Computed values

TiVWCo9 in R3m, no. 160, biaxial ε_∥ = -3.6%, (11-20) plane by PBEsol => volume 10.4 Å³/atom
MoIrSi in P-62m by PBEsol+DMFT => largest lasting moment of a d shell in the paramagnet 0.403 μB, largest instantaneous moment of a d shell 1.819 μB, mass enhancement of the quasiparticles 1.333
IrRu3 in C2/m by PBEsol+DMFT => calculated band gap 0.00 eV
CoNiSi2 in P21/m, no. 11 by HSE06 => formation energy -0.39 eV/atom
SrAg6F8 in R-3, no. 148 by HSEsol => calculated band gap 2.31 eV
NaBiSn2O6 in C2/m, no. 12 by MACE-MPA-0 (machine-learned potential) (remark: without LO-TO splitting) => highest zone-center phonon 689 cm-1
Cs2PbCl2At2 in I4/mmm by PBEsol => formation energy -1.44 eV/atom
HgCd2Te3 in Imm2, no. 44 by PBEsol => bulk modulus 42 GPa
SrCa3Pt2Pd in R3m, no. 160, R3m-type order, 25% pairs of dissimilar atoms by HSE06 => density of states within about 0.4 eV of the Fermi level 0.273 states/eV per atom
La2FePdGe4 in Amm2, no. 38, FM state by LDA (VWN) => density of states within about 0.4 eV of the Fermi level 0.771 states/eV per atom, spin polarisation near the Fermi level -28.23 %, largest spin moment on one atom 1.178 μB
Ca3GeO in Imma, no. 74, under uniaxial strain of +0.75% in the [010] direction by HSE06 => calculated band gap 0.58 eV [lab value: unstrained Ca3GeO (Imma): band gap = 0.8 eV (powder, diffuse reflectance)]
Re2CrMn3 in R-3m by r2SCAN => bulk modulus 347 GPa